DFT results

r2SCAN meta-GGA gives a neutral missing Y atom in La₂O₃Y (space group P3̄m1) (vs. pure elements, 24 atoms/cell) a ΔE_f of 1.84 eV.
DFT (PBEsol) predicts that CaCoIrSi₂ (space group I4̄m2) has a lowest ω_opt(Γ) (< 0 if imaginary) of 176.7 1/cm.
DFT (PBEsol) predicts that NiAu (space group P4/nmm) has a density of states N(E) averaged over approximately E_F ± 0.2 eV of 1.071 states/eV per atom, an average v_F of 2.679 10⁵ m/s and a largest single-site spin moment (m_max) of 0.473 Bohr magnetons.
PET-OMat-S (machine-learned potential) predicts that a neutral missing Y atom in HfPt₆Y (space group P4/mmm) (vs. pure elements, 32 atoms/cell) has a ΔE_f of 5.03 eV.
BEEF-vdW gives a neutral missing Ge atom (site 2 of 3) in FeGe₃ (space group P1̄) (32-atom simulation cell, Fe-rich chemical potentials) (remark: doubtful: it includes the strain energy of another functional's geometry) a ΔE_f of 0.66 eV.
N12 predicts that a (001)-oriented surface of AuGaZr (space group Pnma) (11.8-Å-thick slab) has a density of states N(E) averaged over approximately E_F ± 0.2 eV of 0.877 states/eV per atom.
mBEEF gives a (100)-oriented surface of BaMgO₅Y₂ (space group Immm) (7.5-Å-thick slab) a calculated bandgap energy of 2.84 eV.
HSE12s predicts that a (101̄1)-oriented surface of Pd₄W (space group R3̄m) (4.8-Å-thick slab) has a calculated bandgap energy of 0.00 eV.
As measured, Ni2Zr (Fd-3m) has a volume of 13.78 Å³/atom (diffraction). PET-OMat-S (machine-learned potential) gives Ni₂Zr (space group Fd3̄m) a volume of 14.0 A^3/atom.
DFT-LDA predicts that a neutral missing N atom (site 3 of 3) in N₅Sc₆ (space group C2/m) (33-site supercell) has a density of states N(E) averaged over approximately E_F ± 0.4 eV of 0.318 states/eV per atom.
optB88-vdW gives Mo₃Rh₅ (space group Amm2) a density of states N(E) averaged over approximately E_F ± 0.4 eV of 0.784 states/eV per atom.
r2SCAN+D3(BJ) gives the (010) surface of MgCdZnSe3 (space group Imm2) (4.2 Å film) an ionization energy of 6.14 eV.
DFT (PBEsol) gives a (010)-oriented surface of B₄ReU (space group Cmmm) (13.9-Å-thick slab) a calculated bandgap energy of 0.00 eV.
MS1 predicts that Ni substituting for Fe in Fe3Sn (space group P63/mmc) (1 in 18) has a density of states N(E) averaged over approximately E_F ± 0.4 eV of 0.565 states/eV per atom, a spin polarization around the Fermi energy of -14.75 %, a total spin magnetic moment of the cell of 41.33 Bohr magnetons and a largest single-site spin moment (m_max) of 2.523 Bohr magnetons.
SCAN predicts that LaLuCu2O6 (space group R32) (remark: doubtful: it includes the strain energy of another functional's geometry) has a ΔH_mix relative to LaCuO₃ (R3̄c) and LuCuO₃ (R3̄c) of 19.40 meV/atom.
HSE12 gives Co₂IrPdSi₂ (space group P4mm) (remark: doubtful: it relaxed to a cell whose proportions differ from the given one's by over 8%) a calculated bandgap energy of 0.00 eV.